DFT results

[PET-OMAD-S (machine-learned potential)] C1 Si6 Sn1 [Cm, monoclinic]: bulk modulus = 95 GPa
[PBEsol] Co2 Ge4 Mn1 Ru1 Sc2 [C222, orthorhombic] (remark: not the ground state): bulk modulus = 145 GPa
[PBEsol] Hf2CSe [R-3m]: bulk modulus = 166 GPa
[PET-OMat-S (machine-learned potential)] In1 Ir1 Mg1 Ti1 [F-43m, cubic]: bulk modulus = 133 GPa
[PBEsol] Cd3 Pb1 Se4 [Pmmm, orthorhombic]: bulk modulus = 65 GPa
[PBEsol] Ti3V3Al2C4 [P-3m1]: bulk modulus = 185 GPa
[PBEsol] Be3 Cd3 Se2 Te4 [P3m1, trigonal]: bulk modulus = 49 GPa
[PET-OMat-S (machine-learned potential)] Ca4PCl5 [C2/m]: bulk modulus = 22 GPa
[PBEsol] Mn1 Te4 Zn3 [P-42m, tetragonal]: bulk modulus = 48 GPa
[PBEsol] Au1 Cu4 Zr1 [P6/mmm, hexagonal]: bulk modulus = 153 GPa
[MACE-MPA-0 (machine-learned potential)] tantalum diboride (TaB2) [Pmmn, orthorhombic]: bulk modulus = 234 GPa [expt.: TaB2 (AlB2-type hexagonal, P6/mmm): bulk modulus = 336.3 GPa (powder, equation of state from high-pressure X-ray diffraction)]
[PET-OMAD-S (machine-learned potential)] Al1 Ga3 N2 Sb2 [Cm, monoclinic]: bulk modulus = 41 GPa
[PBEsol] As2 Au3 Cs1 Rb2 [R-3m, rhombohedral]: bulk modulus = 23 GPa
[PBEsol] La4 O2 S3 Te1 [Cm, monoclinic]: bulk modulus = 77 GPa
[PET-OMat-S (machine-learned potential)] C4 Mo1 V3 [Pmm2, orthorhombic]: bulk modulus = 205 GPa
[PBEsol] Co1 Mo1 N2 [P63/mmc, hexagonal]: bulk modulus = 290 GPa
[PBEsol] F6 Pb1 Pt1 [R-3, rhombohedral]: bulk modulus = 12 GPa
[PBEsol] S2 Sc1 Y1 [P4/mmm, tetragonal]: bulk modulus = 105 GPa
[PBEsol] Ca6 S2 Se3 Te1 [C2/m, monoclinic]: bulk modulus = 52 GPa
[r2SCAN] H4 Rb4 S3 Te1 [Cm, monoclinic]: bulk modulus = 15 GPa
[BLYP] Li1 Ni1 Sc1 Si1 [F-43m, cubic]: bulk modulus = 104 GPa
[PET-MAD-S 1.6 (machine-learned potential)] Rb4I3BrF4 [Amm2]: bulk modulus = 21 GPa
[Stillinger-Weber (force field)] Cd4 S1 Se2 Te1 [I-4, tetragonal]: bulk modulus = 52 GPa
[GFN1-xTB (tight binding)] Hg1 Pb5 Se3 Te3 [P3m1, trigonal] (remark: doubtful: the cell is unstable against strain in DFT): bulk modulus = 90 GPa
[PBEsol] ThCr2Si2-type BaRu2As2 [I4/mmm]: bulk modulus = 87 GPa
[PBEsol] Ba4RhAsCl2 [P2/m]: bulk modulus = 31 GPa
[MACE-MPA-0 (machine-learned potential)] Rb2I2BrCl [Cm], 1 + 1 superlattice: bulk modulus = 7 GPa
[PET-OMat-S (machine-learned potential)] Al1 In1 Li2 Se4 [I-4, tetragonal]: bulk modulus = 34 GPa
[SevenNet-l3i5 (machine-learned potential)] Al4N2PSb [Cm]: bulk modulus = 90 GPa
[PBEsol] Ni1 Pd8 Pt1 [Cmmm, orthorhombic]: bulk modulus = 212 GPa
[PBEsol] TiGeO4 [Cmmm]: bulk modulus = 227 GPa
[PBEsol] Na2ZnSiSe2S2 [C2]: bulk modulus = 29 GPa